Pb2CaTe3 (C2/m, no. 12) / PET-MAD-S 1.6 (machine-learned potential) / volume 34.2 Å³/atom
ordered Mg0.6Hg0.4Se0.2Te0.8 (R3m, no. 160), +2% biaxial strain parallel to (0001) / GGA-PBEsol / volume 33.2 Å³/atom
CuLi8 (I4/mmm, no. 139) / GGA-PBEsol / volume 17.4 Å³/atom
pseudocubic Si3P4 (P-43m, no. 215) / r2SCAN meta-GGA / volume 18.7 Å³/atom
Ga2MgSiAs4 (C2, no. 5) / GGA-PBEsol / volume 23.1 Å³/atom
C2Br3N (P21/c), at 1.5 GPa / r2SCAN+D3(BJ)-ATM / volume 23.1 Å³/atom
Ga3CoSc3Ge2 (P-62m, no. 189), -0.75% uniaxial deformation along [1-100] / HSE06 hybrid DFT / volume 16.6 Å³/atom
C14H12N2O4 (P-1), -0.8% biaxial strain in the (001) plane / PET-OMAD-S+D3(BJ) (machine-learned potential) / volume 8.9 Å³/atom [expt.: unstrained C14H12N2O4 (P-1): volume = 9.58 Å³/atom (150 K, diffraction)]
rock-salt strontium oxide / rev-vdW-DF2 / volume 17.2 Å³/atom [expt.: volume = 14.99 Å³/atom (diffraction)]
HgBe3S4 (P-43m, no. 215) / LC-ωPBE / volume 16.6 Å³/atom
C25H23NO (C2, no. 5) / rVV10 / volume 9.1 Å³/atom [expt.: volume = 9.46 Å³/atom (150 K, diffraction)]
fluorite-type PtSn2 (Fm-3m), +0.75% biaxial strain in the (111) plane / MS1 / volume 22.4 Å³/atom [expt.: unstrained PtSn2 (Fm-3m): volume = 22.19 Å³/atom (diffraction)]